DFT results

[DFT-PBEsol] NaTaO3 [Pnma]: electron effective mass m* = 1.37 m_e
[SevenNet-l3i5 (machine-learned potential)] ZrTaNb2N4 [P3m1], (0001) biaxial strain, ε = +1.2%: strain energy per atom = 5.250 meV atom⁻¹, direction-averaged in-plane stress σ_ip (positive for tension) = 6.120 GPa
[PBE+D3(BJ)] WMoS2Se2 [P-3m1], uniaxial [1-100] strain of -1% (remark: doubtful): electron effective mass m* = 0.63 m_e
[SevenNet-l3i5 (machine-learned potential)] V3Mn3Sn2 [Amm2] (remark: without LO-TO splitting): top zone-centre optical mode = 297 cm^-1
[DFT (LDA)] MgS [F-43m]: K_0 = 62 GPa [observed: MgS (Fm-3m): bulk modulus 78.9 GPa (powder, high-pressure equation of state)]
[rVV10] Pt2S3Se [P3m1], with the lattice vectors of Zr2S3Se: mean nearest-neighbor separation = 2.482 Å, mean bond length between the Pt site and its 6 nearest neighbours = 2.488 Å
[DFT-PBEsol] Ba2HfZrO6 [P4/mmm], at 3 GPa: lowest zone-center optical phonon frequency (negative if imaginary) = 84.96 cm^-1, ⟨ε_∞⟩ = 4.833, long-wavelength index of refraction (isotropic average) = 2.199, optical anisotropy Δn (n_e − n_o) = -0.001
[DFT (LDA)] Sn [Pm-3m]: calculated density = 7.261 g/cc, mean nearest-neighbor separation = 3.005 Å, lattice parameter a = 3.005 Å, mean bond length between the Sn site and its 6 nearest neighbours = 3.005 Å [observed: Sn (white tin (β, body-centred tetragonal), I41/amd): density 7.3 g/cm³]
[rigid-ion Morse (force field)] SrAl2TiO6 [R32], at 3 GPa: V/N = 10.4 A^3/atom
[DFT-r2SCAN] Pb2SeTe [P4mm], uniaxial [001] strain of -1% (remark: without LO-TO splitting): top zone-centre optical mode = 101 cm^-1
[PBE+D3(BJ)] Ga2TeSe [P-6m2], uniaxial [11-20] strain of +2%: V/N = 27.5 A^3/atom
[DFT-r2SCAN] WMoN2 [P3m1], +2.25% axial strain along [0001] at fixed cross-section: N(E) within ~0.2 eV of E_F = 0.665 states/eV per atom, strain energy per atom = 11.88 meV atom⁻¹, tension-positive uniaxial stress = 14.07 GPa
[DFT-PBEsol] HfZrGe2O8 [I-4], uniaxial [001] strain of -4.5%: strain energy per atom = 20.14 meV atom⁻¹, tension-positive uniaxial stress = -14.08 GPa
[vdW-DF-cx] BaMgGe [F-43m]: V/N = 32.3 A^3/atom [observed: BaMgGe (P4/nmm): volume 28.42 Å³/atom (diffraction)]
[PET-OMat-S+D3(BJ) (machine-learned potential)] O3-type NaRuO2, uniaxial [0001] strain of -4.5% (remark: without LO-TO splitting): top zone-centre optical mode = 493 cm^-1
[DFT (LDA)] GaNbCGe [R3m]: N(E) within ~0.2 eV of E_F = 0.433 states/eV per atom, mean magnitude of the group velocity on the Fermi surface = 6.025 10⁵ m/s
[SevenNet-0 (machine-learned potential)] Ba2ZrRuO6 [Fm-3m], -2% biaxial strain in the (001) plane: V/N = 14.0 A^3/atom
[DFT-PBEsol] SnSi4Ge5 [I-4] (remark: doubtful): electron effective mass m* = 0.26 m_e
[DFT-PBEsol] ZrSn2S6 [C2/m], -0.75% biaxial strain in the (001) plane: electron effective mass m* = 0.70 m_e
[GW (G₀W₀@LDA)] berndtite (SnS2) [P-3m1]: calculated minimum direct energy gap = 2.581 eV [observed: smallest direct gap 2.88 eV (optical measurement)]
[DFT-PBEsol] GeSi15 [Amm2], -1.6% biaxial strain in the (010) plane: V/N = 19.8 A^3/atom
[DFT-PBE] TaNb2VO10 [Amm2] (remark: doubtful): hole conductivity effective mass (directional harmonic mean) = 3.087 m_e
[DFT-PBE] Hf9Ru4Ni [P63/mmc]: highest spin moment of any atom = 0.000 μB
[DFT-PBEsol] half-Heusler LiZnAs (remark: without LO-TO splitting): top zone-centre optical mode = 333 cm^-1
[DFT-PBE] TaNb [Cmmm], with the lattice vectors of TaMo: N(E_F) = 1.323 states/eV per atom, mean magnitude of the group velocity on the Fermi surface = 5.589 10⁵ m/s, G_H = 58.03 GPa, Hill Young's modulus E_H = 161.1 GPa, ν (Hill average) = 0.388, v_L (polycrystal) = 4.856 km/s
[DFT-PBEsol] Li2AgTl [Fm-3m]: formation enthalpy = -0.24 eV per atom
[rigid-ion Morse (force field)] Sn3SiO8 [C2/m]: V/N = 11.0 A^3/atom
[DFT (LDA)] Ge2SiN4 [I-42d], (001) biaxial strain, ε = +2%: electron effective mass m* = 0.33 m_e
[DFT-PBEsol] Cd3HgS4 [Cmmm]: calculated density = 6.837 g/cc, mean nearest-neighbor separation = 2.585 Å, lattice parameter a = 7.860 Å, unit-cell parameter b = 10.67 Å, cell parameter along the c axis = 3.857 Å, mean bond length between the Hg site and its 2 nearest neighbours = 2.488 Å
[RPBE] B2 MnPd [Pm-3m] (remark: not the ground state): V/N = 15.7 A^3/atom [observed: volume 15.63 Å³/atom (diffraction)]
[PW91] LiNa2CuSe2 [P-6m2], (0001) biaxial strain, ε = -0.5%: V/N = 20.7 A^3/atom
[PET-OMat-S (machine-learned potential)] Zn4SSe2Te [P3m1] (remark: without LO-TO splitting): top zone-centre optical mode = 295 cm^-1